crystal  space group  system  experimental value  theory  remark  result
TiSn3S4Se4  C2/m  +2% biaxial strain parallel to (010)  -  DFT (LDA)  -  mean atomic volume 23.8 A^3/atom
ZnGa6SiN8  P-42m  +2.4% shear strain between [110] and [001]  -  DFT (PBEsol)  doubtful  orientationally averaged effective hole mass (harmonic average) 0.499 m₀
copper bismuth oxide  I4/mmm  same cell size and shape as Gd2CuO4  -  DFT (PBE)  -  DOS within ~0.2 eV of EF 0.277 states/eV per atom
ScCo2  Fd-3m  -  a = 6.89 Å (diffraction)  DFT (PBE)  -  a 6.890 Å; density ρ 6.612 g/cm^3; average nearest-neighbor distance 2.576 Å
KPb2O6I  Fm-3m  -  -  MACE-MPA-0 (machine-learned potential)  without LO-TO splitting  maximum zone-center phonon frequency (no LO-TO splitting) 717 cm⁻¹
lanthanum lutetium oxide  P3m1  -  -  PBE+D3  -  stiffness matrix element C11 211.8 GPa; stiffness matrix element C12 145.1 GPa; stiffness matrix element C13 78.74 GPa; stiffness matrix element C33 115.3 GPa; stiffness matrix element C44 68.76 GPa
zinc-blende ZnS  F-43m  -  volume = 19.78 Å³/atom (diffraction)  DFT (LDA)  -  mean atomic volume 18.5 A^3/atom
β-indium monoselenide  P6_3/mmc  -4.5% biaxial strain parallel to (0001)  InSe (P63/mmc): band gap = 1.34 eV (as the energy of the lowest free exciton, at 17 K, by optical absorption, on a single crystal)  HSE06@PBE  -  calculated direct band gap 1.813 eV
TaTiV2O8  Cm  -  -  DFT (PBEsol)  -  mean atomic volume 12.0 A^3/atom
Hg8SSe3Te4  C2/m  -  -  DFT (PBEsol)  -  density ρ 10.06 g/cm^3; average nearest-neighbor distance 2.851 Å; a 14.31 Å; unit-cell edge length b 8.219 Å; c-axis lattice parameter 7.071 Å; conventional-cell β 109.0 °
Cr5Ag7O12  C2  -  -  PBE+U  -  maximum local spin moment 3.060 μ_B
Ba2ZrTiO6  P4/mmm  +1% biaxial strain parallel to (100)  -  DFT (LDA)  doubtful  orientationally averaged effective hole mass (harmonic average) 1.270 m₀
Zn2TiGeO6  R3  -  -  PBE+U  doubtful  orientationally averaged effective hole mass (harmonic average) 1.343 m₀
manganese disulfide  Fd-3m  FM spin arrangement  MnS2 (pyrite, Pa-3): ordered moment = 5 μB (for Mn)  DFT (PBE)  -  DOS within ~0.4 eV of EF 0.369 states/eV per atom; spin polarization around the Fermi energy -9.36 %; maximum local spin moment 2.698 μ_B
TiTaCo2  P4/mmm  -  -  SevenNet-0 (machine-learned potential)  -  mean atomic volume 13.6 A^3/atom
In4Ga3PAs6  R3m  -1.5% uniaxial strain along [0001]  -  DFT (PBEsol)  -  mean atomic volume 25.8 A^3/atom
Ga3Al3P4As2  Pmm2  -  -  SevenNet-l3i5 (machine-learned potential)  -  compression modulus 75 GPa
FePt3Ni2  Pmmm  -  -  DFT (PBEsol)  -  maximum local spin moment 3.040 μ_B
LaLuAl2O6  R32  +2.4% biaxial strain parallel to (0001)  -  DFT (r2SCAN)  -  calculated bandgap energy 5.27 eV
SiGe  P6_3/mmc  -  -  PET-OMat-S (machine-learned potential)  doubtful: it relaxed to a cell whose proportions differ from the given one's by over 8%  modulus of rigidity (Hill average) 14.36 GPa; E_Hill 39.84 GPa; energy relative to the Cm phase 372.0 meV atom⁻¹
Ni2InSb  P21  at 6 GPa  -  DFT (PBEsol)  -  longest Sb bond length in the first coordination shell 2.705 Å; volumetric change -5.553 %
Ga2PAs  Cm  -  -  GFN1-xTB (tight binding)  -  mean atomic volume 23.2 A^3/atom
Cd6S3SeTe2  P3m1  +2% biaxial strain parallel to (11-20)  -  PET-OMat-S (machine-learned potential)  -  mean atomic volume 30.6 A^3/atom
Sr3Hg  Fm-3m  -  -  PW91  -  DOS within ~0.2 eV of EF 0.804 states/eV per atom; mean Fermi velocity ⟨vF⟩ 3.356 10⁵ m/s
TiN  Fm-3m  on the lattice of HfN  -  PBE+SOC  -  DOS within ~0.2 eV of EF 0.567 states/eV per atom; mean Fermi velocity ⟨vF⟩ 5.578 10⁵ m/s
Zr2Tl3Al3  P-4m2  -  -  DFT (PBE)  -  density ρ 8.657 g/cm^3; average nearest-neighbor distance 3.043 Å; a 4.315 Å; c-axis lattice parameter 9.028 Å; Tl-site bond length averaged over the 12 nearest neighbours 3.115 Å
TiMo6  Fmmm  -0.8% biaxial strain parallel to (010)  -  DFT (LDA)  -  DOS within ~0.2 eV of EF 0.701 states/eV per atom
GeSi3O8  C2/m  +3% (100) biaxial strain, out-of-plane dimension fixed  -  PBE0@PBE  -  calculated direct band gap 5.369 eV
nordenskiöldine (CaB2SnO6)  -  -  -  HSE06@PBE  -  calculated bandgap energy 5.84 eV
zirconium titanate  Pmmm  -1% strain applied along the [001] axis  -  rigid-ion Morse (force field)  -  E(ε) − E(0) 1.577 meV atom⁻¹; uniaxial normal stress (compression negative) -4.332 GPa
In2GaP3  Cm  -1.5% (001) biaxial strain, out-of-plane dimension fixed  -  PBE0@PBE  -  calculated bandgap energy 2.45 eV
CoNi3Si8  Pmmm  -  -  DFT (PBEsol)  -  longest Ni bond length in the first coordination shell 2.338 Å